Ta4WNi2Os (Pmma) / PBE / volume 15.6 Å^3/atom
CaCs2I2Cl2 (I4/mmm, No. 139) / r²SCAN / volume 41.2 Å^3/atom
AgRa2O3 (Immm, No. 71) / r²SCAN / volume 19.6 Å^3/atom
Zn2PN3 (Imm2) / r²SCAN / volume 10.4 Å^3/atom
V2Ta7O9 (P4/mmm, No. 123) / PBE / volume 12.2 Å^3/atom
dolomite-type MnSnB2O6 / PBE+U / volume 10.5 Å^3/atom; vs measured: volume = 10.15 Å³/atom (diffraction)
FeMg4O5 (R-3m, No. 166) / r2SCAN+U / volume 9.5 Å^3/atom
Ti2NbRu (P4/mmm) / PBEsol / volume 15.4 Å^3/atom
CsNaI2 (Pna21) / PBE / volume 51.4 Å^3/atom
V2Co2BaO8 (R-3, No. 148) / r2SCAN+U / volume 12.9 Å^3/atom; vs measured: V2Co2BaO8 (I41/acd): volume = 12.53 Å³/atom (diffraction)
Ti3Pt5 (Ibam) / PBE / volume 15.7 Å^3/atom; vs measured: volume = 15.21 Å³/atom (diffraction)
V4K2F13 (I4/mmm, No. 139) / r²SCAN / volume 13.1 Å^3/atom
Ce3Te (Pm-3m) / PBE / volume 26.6 Å^3/atom
vacancy-ordered double perovskite Rb2TeCl6 (Fm-3m) / r2SCAN+rVV10 / volume 29.0 Å^3/atom; vs measured: volume = 29.77 Å³/atom (diffraction)
BeLi2F4 (Fd-3m, No. 227) / r2SCAN+rVV10 / volume 8.1 Å^3/atom; vs measured: BeLi2F4 (R-3): volume = 10.82 Å³/atom (diffraction)
K2OsO6H4 (I4mm, No. 107) / r2SCAN+rVV10 / volume 11.3 Å^3/atom; vs measured: K2OsO6H4 (I4/mmm): volume = 11.30 Å³/atom (173 K, diffraction)
AlNaO2 (P6_3/mmc, No. 194) / r²SCAN / volume 9.4 Å^3/atom
CaSiN2 (P2_12_12_1, No. 19) / r²SCAN / volume 11.9 Å^3/atom; vs measured: CaSiN2 (Pbca): volume = 12.11 Å³/atom (150 K, diffraction)
CrSeBr (P3m1, No. 156) / PBE / volume 27.1 Å^3/atom
Mg5B6O14 (C2/c, No. 15) / PBE0 / volume 9.7 Å^3/atom
GdNaCs2P2 (Ibam, No. 72) / r²SCAN / volume 34.3 Å^3/atom
SnTl4Se3 (I4/mcm, No. 140) / r2SCAN+rVV10 / volume 27.8 Å^3/atom
AuHgBr3 (Cc, No. 9) / r2SCAN+rVV10 / volume 29.8 Å^3/atom
Ni3LiO4 (I4_132, No. 214) / r2SCAN+U / volume 8.8 Å^3/atom
Mn5SiC2 (Cmcm) / r²SCAN / volume 10.8 Å^3/atom
VAs2 (C2/m, No. 12) / r²SCAN / volume 16.0 Å^3/atom
CuAg2F6 (P2_1/c, No. 14) / r²SCAN / volume 13.2 Å^3/atom
MoZnO4 (Fd-3m, No. 227) / r²SCAN / volume 13.1 Å^3/atom; vs measured: MoZnO4 (P-1): volume = 14.27 Å³/atom (diffraction)
Al2PbS4 (Cccm, No. 66) / r2SCAN+rVV10 / volume 22.9 Å^3/atom
CrMoCl6 (P-31m) / r2SCAN+U+rVV10 / volume 24.6 Å^3/atom
Ru2Sm5 (C2/c, No. 15) / PBE / volume 27.5 Å^3/atom
half-Heusler NiScSb / r2SCAN+rVV10 / volume 18.5 Å^3/atom